Simulation summary

beta-ZrSi (space group Cmcm), +3% biaxial strain in the (010) plane, other dimensions held
functional: DFT-HSE06
remark: without LO-TO splitting
highest zone-center phonon: 348 cm⁻¹

Zr₂N₂Te (space group P6₃/mmc)
functional: PET-MAD-S 1.6 (machine-learned potential)
remark: without LO-TO splitting
highest zone-center phonon: 602 cm⁻¹

CoNiGe₄ (space group R3̄m)
functional: DFT-PBEsol
remark: without LO-TO splitting
highest zone-center phonon: 245 cm⁻¹

ordered Hg₀.₇₅Zn₀.₂₅Se₀.₅Te₀.₅ (space group R3m)
functional: DFT-r2SCAN
remark: without LO-TO splitting
highest zone-center phonon: 182 cm⁻¹

RbN3 (space group I4/mcm), on the lattice of KN3
functional: DFT-PBEsol
remark: without LO-TO splitting
highest zone-center phonon: 2117 cm⁻¹
measured: unstrained RbN3 (I4/mcm): highest zone-centre phonon = 2008 cm⁻¹ (infrared)

CsRbAuF6 (space group Cm), +3% biaxial strain in the (010) plane, other dimensions held
functional: PET-MAD-S 1.6 (machine-learned potential)
remark: without LO-TO splitting
highest zone-center phonon: 575 cm⁻¹

TiIr (space group Pmma)
functional: MACE-MPA-0 (machine-learned potential)
remark: without LO-TO splitting
highest zone-center phonon: 231 cm⁻¹

MgGa2GeN4 (space group I-42m)
functional: DFT-PBEsol
remark: without LO-TO splitting
highest zone-center phonon: 708 cm⁻¹

SnClI (space group Pnma)
functional: r2SCAN+rVV10
remark: without LO-TO splitting
highest zone-center phonon: 223 cm⁻¹

ordered K₀.₅Na₀.₅TlI₂ (space group P2/m), [100] axis strained uniaxially by -3%
functional: DFT-r2SCAN
remark: without LO-TO splitting
highest zone-center phonon: 129 cm⁻¹

CoRh2Au (space group I-4m2)
functional: DFT-PBEsol
remark: without LO-TO splitting
highest zone-center phonon: 223 cm⁻¹

V₂SiMoC₄ (space group P3m1), (0001) in-plane biaxial strain of -0.5%
functional: DFT-r2SCAN
remark: without LO-TO splitting
highest zone-center phonon: 750 cm⁻¹

NbW (space group Fd3̄m), [001] axis strained uniaxially by -3%
functional: DFT-PBEsol
remark: without LO-TO splitting
highest zone-center phonon: 258 cm⁻¹

TaAu (space group P4/nmm)
functional: DFT-PBEsol
remark: without LO-TO splitting
highest zone-center phonon: 149 cm⁻¹

ordered Cd₀.₂Zn₀.₈Se₀.₈Te₀.₂ (space group Imm2)
functional: PET-OMat-S (machine-learned potential)
remark: without LO-TO splitting
highest zone-center phonon: 218 cm⁻¹

ZnSb2Te (space group R3m)
functional: PBEsol+D3
remark: without LO-TO splitting
highest zone-center phonon: 213 cm⁻¹

ordered In₂.₅Ga₀.₅S₄ (space group I4̄), at 4 GPa
functional: DFT-PBEsol
remark: without LO-TO splitting
highest zone-center phonon: 308 cm⁻¹

Sr₂HgO₂Br₂ (space group C2/m)
functional: DFT-r2SCAN
remark: without LO-TO splitting
highest zone-center phonon: 591 cm⁻¹

BeZn₃STe₃ (space group R3m)
functional: PET-OMat-S (machine-learned potential)
remark: without LO-TO splitting
highest zone-center phonon: 428 cm⁻¹

HfZr₂SiO₈ (space group I4̄2m), at 15 GPa
functional: DFT-r2SCAN
remark: without LO-TO splitting
highest zone-center phonon: 899 cm⁻¹

CaAl2Cu4 (space group I4/mmm)
functional: DFT-PBEsol
remark: without LO-TO splitting
highest zone-center phonon: 455 cm⁻¹

SnSi2 (space group C2/m)
functional: DFT-PBEsol
remark: without LO-TO splitting
highest zone-center phonon: 492 cm⁻¹

Cd₂OSe (space group P3m1), at 1 GPa
functional: PET-MAD-S 1.6 (machine-learned potential)
remark: without LO-TO splitting
highest zone-center phonon: 425 cm⁻¹

Sr₂Bi₂O₇ (space group Imma), -2.4% [001] uniaxial strain, lateral dimensions fixed
functional: DFT-r2SCAN
remark: without LO-TO splitting
highest zone-center phonon: 695 cm⁻¹

SrPt₂Hg₃ (space group P6/mmm)
functional: DFT-PBEsol
remark: without LO-TO splitting
highest zone-center phonon: 174 cm⁻¹

GaAl2As2Sb (space group I-4m2)
functional: DFT (LDA)
remark: without LO-TO splitting
highest zone-center phonon: 371 cm⁻¹

AgAl4 (space group R-3m), +2% uniaxial strain along [11-20]
functional: DFT-PBEsol
remark: without LO-TO splitting
highest zone-center phonon: 334 cm⁻¹

LaNi3Cu2 (space group P6/mmm), -1.2% biaxial strain in the (0001) plane
functional: DFT-PBEsol
remark: without LO-TO splitting
highest zone-center phonon: 302 cm⁻¹

NiPd₅ (space group P6̄2m)
functional: DFT-HSE06
remark: without LO-TO splitting
highest zone-center phonon: 198 cm⁻¹

BaCd2N2 (space group P-3m1)
functional: DFT-r2SCAN
remark: without LO-TO splitting
highest zone-center phonon: 367 cm⁻¹

SnCdSe₂ (space group P6₃mc)
functional: r2SCAN+rVV10
remark: without LO-TO splitting
highest zone-center phonon: 205 cm⁻¹

WNi₆Zn (space group P4/mmm)
functional: DFT-HSE06
remark: without LO-TO splitting
highest zone-center phonon: 282 cm⁻¹